At the PBEsol level, AgAuSn [R-3m] shows a (ρλ)_avg over directions of 15.14 10⁻¹⁶ Ω m², a ρλ perpendicular to the c-axis of 12.95 10⁻¹⁶ Ω m², a ρλ along the c-axis of 22.88 10⁻¹⁶ Ω m², a ΔE (vs. F4̄3m phase) of 5.55 meV atom⁻¹, a Voigt-Reuss-Hill Poisson ratio ν_VRH of 0.395 and a longitudinal wave velocity of the polycrystalline aggregate of 3.114 km/s.
According to HSE06, Al5P4As [I-4] (at 2 GPa) has a calculated lowest direct bandgap of 2.639 eV.
At the OFR2 level, TiMoZn4 [P4/mmm] shows a mean density of states in a window of roughly ±0.2 eV centred on E_F of 0.416 states/eV per atom.
At the LDA level, monoclinic wolframite-type copper(II) tungstate (+3% biaxial strain in the (010) plane, other dimensions held) (remark: not the ground state) shows a net spin moment of 0.14 μ_B/atom.
According to PBEsol, Sc2CaSnO6 [R3] has a volume per atom of 12.3 A^3/atom.
At the r2SCAN+rVV10 level, trigonal ZrIn₂F₆ [P3̄m1] (-1.2% biaxial strain in the (0001) plane) (remark: without LO-TO splitting) shows a highest optical phonon frequency at Γ of 573 cm⁻¹.
According to r²SCAN, hexagonal CoRuTa [P6₃/mmc] (+1.5% uniaxial strain along [0001]) has a wavenumber of the lowest-lying optical phonon at the Brillouin zone centre (negative if imaginary) of 93.38 cm⁻¹.
When Fe2Sr3O5 (Immm) is measured, the ordered moment is 2.76 μB (for Fe, at 1.4 K, by neutron diffraction, on a powder). According to vdW-DF-C09, orthorhombic Fe₂Sr₃O₅ [Immm] has a mean density of states in a window of roughly ±0.2 eV centred on E_F of 0.553 states/eV per atom, a DOS spin polarization near E_F of -57.81 % and a maximum site-projected spin moment of 2.818 μ_B.
At the PET-OMat-S (machine-learned potential) level, chalcopyrite BeGeN₂ shows a bulk modulus B of 190 GPa.
According to PBEsol, TiSnO4 [I-4m2] (remark: doubtful: two programs disagree under PBEsol) has a static ε_r of 50.1.
According to PBEsol, orthorhombic InMn₂Hf₃ [Cmmm] (on the lattice of Hf3Ti2In) has a mean density of states in a window of roughly ±0.2 eV centred on E_F of 1.171 states/eV per atom, a DOS spin polarization near E_F of -13.67 % and a maximum site-projected spin moment of 3.232 μ_B.
According to PBEsol, trigonal BiZnBaH [P3m1] has a Debye temperature (elastic) of 231.1 K.
According to HSE06, Ca4YScTe6 [C2/m] has a mean density of states in a window of roughly ±0.4 eV centred on E_F of 0.354 states/eV per atom.
At the PBEsol level, monoclinic Cd₃MgS₃Se [Cm] (remark: doubtful) shows a static ε_r of 9.0.
At the r²SCAN level, Cu2Al2Se3Te [C2] shows a unit-cell edge length a of 12.59 angstrom, a b lattice parameter of 5.706 angstrom, a unit cell dimension c of 5.712 angstrom, a density ρ of 4.927 g/cm³, an average nearest-neighbor distance ⟨d_NN⟩ of 2.434 angstrom and a β (conventional cell) of 116.3 degrees.
At the PBEsol level, Ag2TaAsO6 [P-1] shows a ΔE_f of -1.44 eV/atom.
At the PBEsol level, hexagonal Cd₂Ba [P6/mmm] shows a wavenumber of the lowest-lying optical phonon at the Brillouin zone centre (negative if imaginary) of 74.84 cm⁻¹.
At the Stillinger-Weber (force field) level, trigonal ZnCd₂SSe₂ [P3m1] shows a wavenumber of the lowest-lying optical phonon at the Brillouin zone centre (negative if imaginary) of 67.28 cm⁻¹.
According to r²SCAN, RuCo2Ni2 [R-3m] (+1.6% biaxial strain in the (0001) plane) has a volume per atom of 11.6 A^3/atom.
According to PET-MAD-S 1.6+D3(BJ) (machine-learned potential), LuHAt2 [P63/mmc] has a wavenumber of the lowest-lying optical phonon at the Brillouin zone centre (negative if imaginary) of 14.19 cm⁻¹.
At the rVV10 level, triclinic HfS₂Br₂ [P1̄] (remark: doubtful) shows an effective mass of electrons of 2.52 m_0.
According to HSE06, cubic MgS₂ [Pa3̄] has a calculated bandgap energy of 3.56 eV.
At the PBEsol level, tetragonal cadmium carbodiimide (CdCN₂) [I4̄2d] shows a static ε_r of 7.1.
According to r2SCAN+SOC, Ba3SrO4 [Pm-3m] (+1.5% shear strain between [110] and [001]) has an E(ε) − E(0) of 0.544 meV atom⁻¹ and a σ_shear of 0.571 GPa.